Simulation summary

A two-dimensional structure of ordered Hf₀.₅Zr₀.₅SnN₂Cl₂ was studied in LAK (remark: doubtful), where its ionization energy equals 7.40 eV. vacancy-ordered double perovskite rubidium hexaiodoplatinate was studied in hybrid DFT (HSE06), where its calculated widest gap near the Fermi level equals 1.074 eV and its calculated gap between filled and empty levels equals 1.074 eV. Measurements on Rb2PtI6 (Fm-3m) find a band gap of 1.33 eV (powder). Within PET-MAD-S 1.6 (machine-learned potential), AlInGa6Sb6As2 in Imm2 is found to have an energy of formation of -0.24 eV/atom. Within DFT-PBE, a diamond cubic silicon(111) slab (hydrogen-terminated film, 18.9 Å thick) is found to have a distance between the film's outermost nuclei other than H of 16.53 Å and a shortest distance between two atoms other than H of 2.361 Å.